CdZn₃S₂Se₂ (No. 35), biaxial ε_∥ = +1.6%, (100) plane by DFT-PBE -> lattice parameter a 7.947 Å, b-axis length 8.214 Å, c-axis length 5.793 Å, volumetric mass density 4.661 g cm⁻³, avg. NN distance r_NN 2.446 Å, distance from zinc to the closest atom in its first coordination shell 2.399 Å
Cd₂Fe₂O₅ (No. 9) by PBE+U -> lattice parameter a 15.65 Å, b-axis length 5.622 Å, c-axis length 5.614 Å, angle between the a and c axes of the conventional cell 111.0 deg
BaPbZr2O6 (P4/mmm) by DFT-PBE -> lattice parameter a 4.210 Å, c-axis length 8.413 Å, volumetric mass density 6.938 g cm⁻³, avg. NN distance r_NN 2.273 Å, distance from lead to the closest atom in its first coordination shell 2.968 Å, maximum first-shell Pb–neighbour separation r_max 2.977 Å
CdSnO₂ (No. 99), pressure: 3 GPa by PBE+D3(BJ) (remark: doubtful) -> lattice parameter a 3.938 Å, c-axis length 4.048 Å, avg. NN distance r_NN 2.207 Å, distance from tin to the closest atom in its first coordination shell 2.199 Å, maximum first-shell Sn–neighbour separation r_max 2.199 Å
ScCdInO₄ (No. 160), pressure: 3 GPa by DFT-PBE -> lattice parameter a 3.471 Å, c-axis length 28.04 Å, volumetric mass density 5.723 g cm⁻³, avg. NN distance r_NN 2.120 Å, distance from scandium to the closest atom in its first coordination shell 2.005 Å, maximum first-shell Sc–neighbour separation r_max 2.136 Å
NaMn6TlO12 (P2) by PBE+U -> lattice parameter a 5.148 Å, b-axis length 8.871 Å, c-axis length 6.492 Å, angle between the a and c axes of the conventional cell 103.9 deg
B2 YZn (No. 221) by DFT-PBE -> lattice parameter a 3.578 Å, volumetric mass density 5.593 g cm⁻³, avg. NN distance r_NN 3.099 Å, distance from zinc to the closest atom in its first coordination shell 3.099 Å, maximum first-shell Zn–neighbour separation r_max 3.099 Å; vs measured: a = 3.578 Å (diffraction)
Al₂GaP₂As (No. 156), +1% strain applied along the [112̄0] axis by DFT-PBE -> lattice parameter a 3.948 Å, c-axis length 9.651 Å, volumetric mass density 3.300 g cm⁻³, avg. NN distance r_NN 2.402 Å, distance from phosphorus to the closest atom in its first coordination shell 2.389 Å, maximum first-shell P–neighbour separation r_max 2.412 Å
AgCoMnO₄ (No. 62) by PBE+U -> lattice parameter a 9.356 Å, b-axis length 6.784 Å, c-axis length 5.300 Å
TaSi₂ (tantalum disilicide) (No. 70) by DFT-PBE -> lattice parameter a 4.800 Å, b-axis length 8.532 Å, c-axis length 8.662 Å, volumetric mass density 8.881 g cm⁻³, avg. NN distance r_NN 2.548 Å; vs measured: TaSi2 (hexagonal, P6222): density 9.14 g/cm³ (theoretical density)
MnSeTe (No. 14), -1.2% strain applied along the [001] axis by DFT-PBEsol -> lattice parameter a 6.122 Å, b-axis length 6.169 Å, c-axis length 6.161 Å, volumetric mass density 7.484 g cm⁻³, avg. NN distance r_NN 2.462 Å, distance from tellurium to the closest atom in its first coordination shell 2.511 Å
In₃Ga₃Al₂N₈ (No. 8), biaxial ε_∥ = -3%, (100) plane by DFT-PBE -> lattice parameter a 22.81 Å, b-axis length 3.220 Å, c-axis length 5.593 Å, volumetric mass density 6.001 g cm⁻³, avg. NN distance r_NN 1.955 Å, distance from nitrogen to the closest atom in its first coordination shell 1.863 Å